Simulation summary

r2SCAN run on ordered Ta0.5Nb0.5Ru2Cu [I4/mmm] finished: volume = 14.0 Å³/atom
HSE06 run on ordered W0.5Mo0.5Si2 [P4/mmm] finished: volume = 13.3 Å³/atom
HSE06 run on Cr8Ta3Hf [P-4m2] finished: volume = 13.7 Å³/atom
r2SCAN run on CoCd4 [I4/m], +2.25% isotropic strain within the (001) plane (remark: doubtful) finished: volume = 19.4 Å³/atom
optPBE-vdW run on β-AlCuO2 finished: volume = 11.5 Å³/atom; vs experiment: AlCuO2 (R-3m): volume 10.04 Å³/atom (diffraction)
r2SCAN run on Ca2SF2 [P-3m1] finished: volume = 17.3 Å³/atom
r²SCAN+SOC run on SnCuNa2Cl6 [R3] finished: volume = 23.9 Å³/atom
PBEsol run on InFeZr2 [P4/mmm] finished: volume = 18.6 Å³/atom
r²SCAN+SOC run on Ir2CdAl [Cmmm] finished: volume = 15.0 Å³/atom
r2SCAN run on ordered Ga0.5Al0.5Sb0.75As0.25 [Pmm2] finished: volume = 27.5 Å³/atom
SevenNet-0 (machine-learned potential) run on Cs3FBr2 [P-3m1] finished: volume = 42.0 Å³/atom
PBEsol run on Ag2InGaSe2Te2 [C2], +2% biaxial strain in the (001) plane finished: volume = 29.1 Å³/atom